La₄O₃ in No. 139 was studied in HSEsol, where its calculated bandgap energy equals 0.0 eV. Within PBEsol+DMFT, Ru3Ga in Fm-3m (on the lattice of Co3Ga) is found to have a calculated bandgap energy of 0.0 eV. ordered AgAlS₀.₅Te₁.₅ in No. 1 was studied in r²SCAN, where its calculated bandgap energy equals 1.7 eV. Au₆In₂Sb in No. 12 was studied in HSE, where its calculated bandgap energy equals 0.0 eV. Within HSE, Cd5SeTe4 in I-4m2 is found to have a calculated bandgap energy of 1.4 eV. Experiment gives Cd5SeTe4 (alloy, F-43m) a band gap of 1.43 eV (photoluminescence). Within HSE06+D3(BJ), C₁₄H₁₆N₂O₆ in No. 2 (under 8 GPa pressure) is found to have a calculated bandgap energy of 2.2 eV. Sr2ScAuO6 in Fm-3m was studied in GGA-PBEsol, where its calculated bandgap energy equals 1.6 eV. Within LDA, Mg4TiSnO8 in P-1 (-1% biaxial strain in the (001) plane) is found to have a calculated bandgap energy of 2.5 eV. Within HSE12s, L21 VCo₂Sn (remark: doubtful: the cell isn't fully relaxed) is found to have a calculated bandgap energy of 0.0 eV. ordered NiGe₀.₅Si₀.₅ in No. 26 was studied in GGA-PBEsol, where its calculated bandgap energy equals 0.0 eV. Co2WSi3 in P-4m2 was studied in SCAN+rVV10, where its calculated bandgap energy equals 0.3 eV. Within GGA-PBEsol, SrPdNiSi₅ in No. 44 is found to have a calculated bandgap energy of 0.0 eV.